{"formula": "tetragonal CaWO4", "observed": "formation enthalpy -387 kcal/mol (298 K)", "xc": "optB86b-vdW", "remark": "doubtful: it includes the strain energy of another functional's geometry", "heat of formation [eV/atom]": -2.83}
{"formula": "orthorhombic GeS", "sg": "Pnma", "observed": "formation enthalpy -69 kJ/mol (orthorhombic)", "xc": "optB88-vdW", "heat of formation [eV/atom]": -0.49}
{"formula": "Au2InGa2", "sg": "P63/mmc", "xc": "DFT-LDA", "remark": "doubtful: it includes the strain energy of another functional's geometry", "heat of formation [eV/atom]": -0.21}
{"formula": "Ge7C", "sg": "Cm", "xc": "PET-OMat-S (machine-learned potential)", "heat of formation [eV/atom]": 0.27}
{"formula": "In2NAs", "sg": "Pmn21", "xc": "PBE+D3(BJ)", "remark": "doubtful: it includes the strain energy of another functional's geometry", "heat of formation [eV/atom]": 0.09}
{"formula": "Ni2PClBr2", "sg": "Pmm2", "xc": "DFT-LDA", "remark": "doubtful: it includes the strain energy of another functional's geometry", "heat of formation [eV/atom]": -0.44}
{"formula": "CuSe2", "sg": "Pnnm", "observed": "formation enthalpy -39.31 kJ/mol (powder, 298.15 K, EMF)", "xc": "DFT (PBEsol)", "remark": "doubtful: it includes the strain energy of another functional's geometry", "heat of formation [eV/atom]": -0.10}
{"formula": "γ-Ge3N4", "sg": "Fd-3m", "observed": "Ge3N4 (phase not stated): formation enthalpy -15.1 kcal/mol (298 K)", "xc": "MACE-MPA-0 (machine-learned potential)", "heat of formation [eV/atom]": 0.02}
{"formula": "Zr6VTe2", "sg": "P-62m", "xc": "r2SCAN meta-GGA", "heat of formation [eV/atom]": -0.50}
{"formula": "AuScSSe", "sg": "P3m1", "case": "sheet, 1 layer", "xc": "vdW-DF-cx", "remark": "doubtful: it includes the strain energy of another functional's geometry", "heat of formation [eV/atom]": -0.86}
{"formula": "Ni3PtGeSi3", "sg": "Pm", "xc": "SevenNet-0 (machine-learned potential)", "heat of formation [eV/atom]": -0.50}
{"formula": "TiTaNbAl9", "sg": "Cm", "xc": "DFT (PBEsol)", "heat of formation [eV/atom]": -0.39}